First-principles data

Formula, Symmetry, System, experiment, Method, Remark, Result
Sb₂Te₃, R3̄m, "neutral antimony vacancy, 35-atom supercell, Te-rich conditions", -, PBE+D3(BJ), -, defect formation energy 1.28 eV
LiSbSe₂, R3̄m, "neutral antimony vacancy, 28-atom supercell, elemental reference states", -, PBE+D3(BJ), doubtful: it includes the strain energy of another functional's geometry, defect formation energy 1.97 eV
(101̄0) TaMoN₂ surface, P3̄m1, film thickness 5.0 Å, -, PBEsol, -, E_vac − E_F 4.67 eV
SnSi₇C₄Ge₄, P3m1, "silicon-site gallium (site 4 of 7), dopant: Ga, 14.3%", -, PBEsol, -, unit cell dimension a 3.522 Å; c-axis length 24.24 Å; mean distance between the dopant and its 3 nearest neighbours 2.086 Å; lattice volume change on a per-atom basis 1.802 %
CsCl-type MgRh, -, "neutral interstitial boron atom, 32-atom supercell", -, PBE, -, maximum displacement of a host atom from its unrelaxed position 0.545 Å
cubic perovskite LaAlO₃, -, -, volume = 11.08 Å³/atom (diffraction), SevenNet-0+D3(BJ) (machine-learned potential), -, cell volume per atom 10.8 Å3/atom
RbAgF3, Pm-3m, "neutral Ag vacancy, 35-atom cell", -, r2SCAN+SOC, -, DOS within ~0.4 eV of E_F 0.242 states/eV per atom
In₄GaSb₅, Cm, -, -, PBE, -, smallest interatomic separation 2.703 Å
PtPdGeSi, P21/m, -, -, PBEsol, -, smallest interatomic separation 2.412 Å
D022 VNi₃, I4/mmm, -, -, PBE, -, DOS within ~0.2 eV of E_F 0.701 states/eV per atom; average v_F 2.620 10⁵ m/s
TaNbP2, Pmm2, "(010) surface, 14.9 Å film", -, r²SCAN, -, DOS within ~0.2 eV of E_F 0.347 states/eV per atom
Sr₂GaAl₂Ge, Pmm2, -, -, PBE+D3(BJ), -, DOS within ~0.4 eV of E_F 0.358 states/eV per atom